Simulation summary

formula, symmetry, system, method, remark, result, experimental value
WNb2, "P-3m1, no. 164", -, LDA, doubtful, mean carrier speed at the Fermi energy 4.837 10⁵ m/s, -
hcp rhenium, -, +0.8% uniaxial deformation along [1-100], PET-OMat-S (machine-learned potential), -, lowest optical phonon frequency at Γ (imaginary shown as negative) 103.9 1/cm, -
1T-SnSSe, -, "(0001) biaxial strain, ε = -0.5%", GW (G0W0 from PBE), -, computed lowest direct band-gap energy E_dir 1.958 eV, -
AuIn2Sn2, "C2/c, no. 15", +3.6% axial strain along [001] at fixed cross-section, PET-OMat-S (machine-learned potential), -, strain energy per atom 5.542 meV per atom; uniaxial normal stress (compression negative) 1.788 GPa, -
ordered In0.75Al0.25As, "R3m, no. 160", "(0001) biaxial strain, ε = -0.8%", PBE+D3(BJ), -, strain energy per atom 1.275 meV per atom; average in-plane stress (σ_xx + σ_yy)/2 (tensile > 0) -0.964 GPa, -
RuNiAl2, "P4/mmm, no. 123", +3.6% uniaxial deformation along [001], PBEsol, -, DOS at the Fermi level 0.358 states/eV per atom; mean carrier speed at the Fermi energy 5.338 10⁵ m/s; strain energy per atom 12.03 meV per atom; uniaxial normal stress (compression negative) 8.178 GPa, -
titanium dioxide, "Fm-3m, no. 225", lattice parameters set to ZrO2 values, revPBE, -, computed lowest direct band-gap energy E_dir 1.531 eV, "unstrained TiO2 (anatase, I41/amd): smallest direct gap = 3.98 eV (experiment quoted from earlier work)"
CaLaAuSi3, "Amm2, no. 38", -, r²SCAN, -, lattice constant a 4.246 angstrom; lattice parameter b 8.767 angstrom; c 14.21 angstrom; D_calc 5.781 g/cm^3; avg. NN distance r_NN 2.641 angstrom; minimum distance from La to its nearest neighbors 3.149 angstrom, -
2H-AlCuO2, P63/mmc, -, PBE, -, volume per atom 10.3 Å³ per atom, volume = 9.99 Å³/atom (diffraction)
BaAl2TiO6, P4/mmm, -, PBEsol, -, E_form -2.70 eV/atom, -
CoPt, "Pm-3m, no. 221", -, PBE, -, volume per atom 13.7 Å³ per atom, CoPt (P4/mmm): volume = 13.34 Å³/atom (diffraction)
In6P5As, "C222, no. 21", "(001) biaxial strain, ε = -0.8%", r²SCAN, -, strain energy per atom 0.955 meV per atom; average in-plane stress (σ_xx + σ_yy)/2 (tensile > 0) -0.740 GPa, -
18H-SiC, P3m1, "+2% biaxial strain in the (11-20) plane, other dimensions held", Tersoff (force field), -, strain energy per atom 14.37 meV per atom; average in-plane stress (σ_xx + σ_yy)/2 (tensile > 0) 10.93 GPa, -
ordered InSe0.5S0.5, -, sheet, RPBE, -, lowest optical phonon frequency at Γ (imaginary shown as negative) 37.78 1/cm, -
LiScFe2O4, P4/mmm, at 6 GPa, PBE, -, magnetic moment 0.66 μB/atom, -
PZT 50/50, "Pmm2, no. 25", -, MACE-MPA-0+D3(BJ) (machine-learned potential), -, volume per atom 14.0 Å³ per atom, -
Heusler TaRu2Al, "Fm-3m, no. 225", -, PBEsol, -, E_form -0.71 eV/atom, -
α-manganese telluride, -, lattice parameters set to CrTe values, revTPSS, -, magnetic moment 2.19 μB/atom, -
ordered Ta0.4Nb0.6N, "C2/m, no. 12", pressurized to 4 GPa, optB88-vdW, -, density of states within about 0.2 eV of the Fermi energy 0.360 states/eV per atom, -
PbSi3CGe3, "R3m, no. 160", -, PBE, -, volume per atom 20.6 Å³ per atom, -
Hf2Ge, "I4/mcm, no. 140", "under biaxial strain of +3% in the (100) plane, other dimensions fixed", PBEsol, -, computed energy band gap 0.00 eV, "unstrained Hf2Ge (I4/mcm): band gap = 0 eV (metallic, no gap)"
brezinaite (Cr3S4), C2/m, -, PBE, not the ground state, magnetic moment 1.35 μB/atom, -
Co3NiSb12, "R-3, no. 148", -, PBE, -, volume per atom 23.9 Å³ per atom, -
ordered Zr0.25Ti0.75O2, "C222, no. 21", -1.5% uniaxial deformation along [001], GFN1-xTB (tight binding), doubtful, average electron effective mass 1.24 m0, -